{"compound": "BiCrTeO6", "space_group": "P-31c", "method": "r2SCAN meta-GGA", "maximum local moment m_max [Bohr magnetons]": 2.39, "μ_0M_s [T]": 0.00, "energetic preference for ferromagnetism over the lowest-lying alternative ordering [meV per magnetic atom]": -8}
{"compound": "Ni2CdO4", "space_group": "I4_1/amd", "method": "r²SCAN+U", "maximum local moment m_max [Bohr magnetons]": 1.03, "μ_0M_s [T]": 0.30, "energetic preference for ferromagnetism over the lowest-lying alternative ordering [meV per magnetic atom]": 2}
{"compound": "GdCaO2", "space_group": "R-3m", "method": "r2SCAN meta-GGA", "maximum local moment m_max [Bohr magnetons]": 6.95, "μ_0M_s [T]": 0.00, "absolute value of the spin polarization at EF [%]": 0.00, "energetic preference for ferromagnetism over the lowest-lying alternative ordering [meV per magnetic atom]": -25}
{"compound": "Ru3Ni3Ta2", "space_group": "Pmmm", "method": "r2SCAN meta-GGA", "remark": "the magnetic order is undecided", "maximum local moment m_max [Bohr magnetons]": 0.18, "μ_0M_s [T]": 0.05, "absolute value of the spin polarization at EF [%]": 1, "energetic preference for ferromagnetism over the lowest-lying alternative ordering [meV per magnetic atom]": 1}
{"compound": "VCo2Si", "space_group": "Fm-3m", "method": "r2SCAN meta-GGA", "maximum local moment m_max [Bohr magnetons]": 1.20, "μ_0M_s [T]": 0.78, "absolute value of the spin polarization at EF [%]": 100, "energetic preference for ferromagnetism over the lowest-lying alternative ordering [meV per magnetic atom]": 99}
{"compound": "Y2Mn5Co12", "space_group": "R-3m", "method": "r2SCAN meta-GGA", "maximum local moment m_max [Bohr magnetons]": 3.53, "μ_0M_s [T]": 1.64, "absolute value of the spin polarization at EF [%]": 30, "energetic preference for ferromagnetism over the lowest-lying alternative ordering [meV per magnetic atom]": 33}
{"compound": "Sc6SbSe4", "space_group": "Cmcm", "method": "r²SCAN+rVV10", "maximum local moment m_max [Bohr magnetons]": 0.07, "μ_0M_s [T]": 0.02, "absolute value of the spin polarization at EF [%]": 7}
{"compound": "CaMg14VO16", "space_group": "P4/mmm", "method": "r²SCAN+U", "maximum local moment m_max [Bohr magnetons]": 2.22, "μ_0M_s [T]": 0.00, "energetic preference for ferromagnetism over the lowest-lying alternative ordering [meV per magnetic atom]": -34}
{"compound": "Sc2CdC", "space_group": "P63/mmc", "method": "r2SCAN meta-GGA", "remark": "the magnetic order is undecided", "maximum local moment m_max [Bohr magnetons]": 0.10, "μ_0M_s [T]": 0.11, "absolute value of the spin polarization at EF [%]": 13}
{"compound": "Ni13Co3", "space_group": "Amm2", "method": "r2SCAN meta-GGA", "maximum local moment m_max [Bohr magnetons]": 2.04, "μ_0M_s [T]": 1.04, "absolute value of the spin polarization at EF [%]": 79, "energetic preference for ferromagnetism over the lowest-lying alternative ordering [meV per magnetic atom]": 59}
{"compound": "ilmenite NiTiO3", "space_group": "R-3", "method": "r2SCAN meta-GGA", "maximum local moment m_max [Bohr magnetons]": 1.62, "μ_0M_s [T]": 0.00, "energetic preference for ferromagnetism over the lowest-lying alternative ordering [meV per magnetic atom]": -5, "experimental value": "ordered moment = 2.25 μB (powder, for Ni, neutron diffraction), saturation moment per atom = 0.446 μB (in a saturating field, 1.5 K, pulsed-field magnetisation)"}
{"compound": "Ir5Mn3", "space_group": "Cmmm", "method": "r2SCAN meta-GGA", "maximum local moment m_max [Bohr magnetons]": 3.52, "μ_0M_s [T]": 0.22, "absolute value of the spin polarization at EF [%]": 49, "energetic preference for ferromagnetism over the lowest-lying alternative ordering [meV per magnetic atom]": -201}